Calculated properties

At the MACE-MPA-0 (machine-learned potential) level, B4CoFe3 (Imm2, #44) (+1% axial strain in the [100] direction) shows an energy relative to the unstrained cell of 0.586 meV/atom and a uniaxial stress, positive in tension of 2.432 GPa. Experimentally, LiNbO3 (R3c) has a smallest direct gap of 4.12 eV (optical absorption). At the r2SCAN level, paraelectric LiNbO3 shows a theoretical smallest direct gap of 2.949 eV. According to PBE, TiGeO4 (Pmmm) (-2% uniaxial strain along [100]) has a lattice constant a of 2.870 Å, a lattice constant b of 6.529 Å, a lattice constant c of 6.529 Å, a density of 5.009 g/cm³, a mean distance to the nearest neighbour of 1.914 Å and a shortest distance from Ge to its first shell of neighbours of 1.895 Å. At the PBEsol level, Ba3Bi2O6 (I4/mmm, #139) shows a bulk modulus of 78 GPa. At the MACE-MPA-0 (machine-learned potential) level, Ge7Pb (Pmm2, #25) shows an energy of formation of 0.10 eV/atom. According to PBEsol, MoNi2Pt2Ti (C2/m, #12) (+2% (001) biaxial strain) has a density of states within about 0.2 eV of the Fermi level of 0.763 states/eV per atom. At the Stillinger-Weber (force field) level, Cd4S3Se3Zn2 (P3m1, #156) (-0.75% (0001) biaxial strain) shows an energy relative to the unstrained cell of 1.189 meV/atom and a mean in-plane stress, positive in tension of -1.034 GPa. According to LDA, CoCu2Ni (P3m1) has a net moment of 0.51 μB/atom.